Simulation summary

| Crystal | Space group | System | experimental value | Method | Remark | Result |
|---|---|---|---|---|---|---|
| AuAg3 | - | thin film exposing the (0001) face, thickness of about 9 Å, with substitution of the outermost Ag by Mg | - | GGA-PBEsol | doubtful | density of states within about 0.2 eV of the Fermi energy 0.281 states/eV per atom |
| orthorhombic Ba3SrSn4O12 | Pmm2 | - | - | HSEsol | doubtful: it includes the strain energy of another functional's geometry | mixing enthalpy with respect to Imma SrSnO3 and Imma BaSnO3 9.757 meV per atom |
| tetragonal In4GaBi5 | I-4m2 | (100)-oriented surface, 7.2 Å thick film | - | GGA-PBE | - | vacuum work function 4.14 eV |
| monoclinic In2GaAlO6 | Cm | neutral Al on the In site (4-fold site), supercell size: 30 atoms, reference: pure elements | - | DFT-LDA | doubtful: it includes the strain energy of another functional's geometry | defect formation energy -4.12 eV |
| alpha-GeSe | Pnma | sheet, 2 layers | GeSe (orthorhombic (GeS-type, Pnma)): ionisation energy 5.47 eV (photoemission) | rev-vdW-DF2 | - | IP 4.76 eV |
| tetragonal Cu2NI | I-4m2 | neutral N-site vacancy, supercell of 36 atoms | - | DFT-LDA | - | mean outward NN displacement Δr around the defect -0.116 Å; max. displacement of host atoms 0.123 Å |
| wurtzite ZnTe | P63mc | - | ZnTe (P63mc): band gap 2.3 eV (nanostructure, micro-photoluminescence of single nanowires at room temperature) | HSE06@PBE | - | calculated energy band gap 2.25 eV |
| hexagonal Laves phase Be2V | - | (10-10)-oriented surface, 3.8 Å thick film | - | GGA-PBEsol | - | surface energy γ 3.00 J/m2 |
| cubic Sr2SnPbO6 | Fm-3m | - | - | MACE-MPA-0 (machine-learned potential) | - | formation enthalpy -2.05 eV atom⁻¹ |
| Ge2AsP | - | Si atom occupying an As lattice site (site 3 of 3) in a sheet, 11.1% Si-doped | - | r²SCAN | - | net spin magnetisation per cell 1 Bohr magnetons; largest single-site spin moment (m_max) 0.231 Bohr magnetons |
| In3P2As | P3m1 | Zn substituting for In (next to 1 As and 3 P), 1 in 12 | - | DFT-LDA | doubtful: it includes the strain energy of another functional's geometry | energy of substitution 0.76 eV |
| GaAlP2 | P3m1 | (11-20) surface, 3.8 Å film | - | r²SCAN | - | IP 6.09 eV |
| CuAu-type NiPt | - | (110)-oriented surface, 7.7 Å thick film | - | GGA-PBE | - | vacuum work function 5.25 eV |
| orthorhombic In3PAsSb | Imm2 | (010)-oriented surface, 4.4 Å thick film | - | PBE+D3(BJ) | doubtful: it includes the strain energy of another functional's geometry | surface energy γ 0.54 J/m2 |
| monoclinic Sb4Se3Te3 | C2/m | (010)-oriented surface, 4.2 Å thick film | - | GGA-PBE | - | IP 5.13 eV |
| orthorhombic Zn5S3SeTe | Imm2 | (010)-oriented surface, 7.9 Å thick film | - | HSEsol | - | calculated energy band gap 2.41 eV |
| monoclinic W2CrMoO12 | Cm | - | - | rVV10 | doubtful | mh* (harmonic average over directions) 1.696 m_0; mixing enthalpy with respect to Pm WMoO6 and Pm WCrO6 2.016 meV per atom |
| orthorhombic HfSnSiGeO8 | Cmm2 | - | - | HSE06@PBE | - | calculated energy band gap 3.94 eV |
| iron monoaluminide (FeAl) | - | thin film exposing the (110) face, film thickness ~8 Å | - | GGA-PBEsol | - | density of states within about 0.2 eV of the Fermi energy 0.965 states/eV per atom; spin polarization near the Fermi level -58.64 %; largest single-site spin moment (m_max) 1.950 Bohr magnetons |
| monoclinic In2Ga4Se3S3 | Cm | - | - | PBE+D3(BJ) | - | electron effective mass m* 0.14 m_0 |
| monoclinic Ga3AlSb4 | Cm | - | - | SevenNet-l3i5+D3(BJ) (machine-learned potential) | - | θD from elastic constants 193.0 K |
| monoclinic Cd2Hg3Se2Te3 | Cm | (010)-oriented surface, 6.9 Å thick film | - | PBE+D4 | - | conduction band minimum below the vacuum level 3.95 eV |
| tetragonal HfZr3O8 | I-42m | Y atom occupying a Zr lattice site (site 2 of 2), 16.7% Y-doped | - | LAK | - | net spin magnetisation per cell 1 Bohr magnetons; largest single-site spin moment (m_max) 0.120 Bohr magnetons |
| CdI2-type tin diselenide | - | atomically thin sheet, number of layers: 2 | - | PET-MAD-S 1.6+D3(BJ) (machine-learned potential) | - | cleavage energy 0.31 J/m2 |
| monoclinic In2Ga2As3Sb | Pm | Zn atom occupying an In lattice site (next to 3 As and 1 Sb), site fraction 1/8 | - | PBE+D4 | - | calculated highest occupied to lowest unoccupied eigenvalue gap 0.000 eV |
| trigonal SnSi2Ge3 | P3m1 | - | - | DFT-LDA | - | stiffness matrix element C33 159.6 GPa; stiffness matrix element C44 45.24 GPa |
| NiCuAl3 | P3m1 | Si substituting for Al (next to 6 Al, 2 Cu and 3 Ni), 1 in 18 | - | GGA-PBE | - | energy of substitution 0.52 eV |
| SiC | P63/mmc | (10-10) surface, 10.0 Å film | SiC (hexagonal, P63mc): mean surface energy 3 J/m² | PBE+D3(BJ) | doubtful: it includes the strain energy of another functional's geometry | surface energy γ 3.70 J/m2 |
| ferroelectric sodium nitrite | - | (110)-oriented surface, 14.8 Å thick film | bulk NaNO2 (Imm2): optical gap 3.22 eV (77 K, optical absorption onset) | GGA-PBEsol | - | calculated energy band gap 2.39 eV |
| Sb2SeTe2 | - | neutral Te on the Se site in a sheet, supercell of 35 atoms | - | HSE | doubtful | conduction band minimum below the vacuum level 4.42 eV |
| orthorhombic PbSnS2 | Amm2 | (010)-oriented surface, 10.2 Å thick film | - | r²SCAN | - | mean NN distance 2.585 Å; height difference between the highest and lowest nuclei in the film 8.204 Å; minimum interatomic distance 2.417 Å |
| aluminum nitride (AlN) | - | (10-10)-oriented surface, 10.8 Å thick film | bulk AlN (wurtzite, P63mc): band gap 6.02 eV (298 K) | GGA-PBE | - | calculated direct band gap 2.689 eV |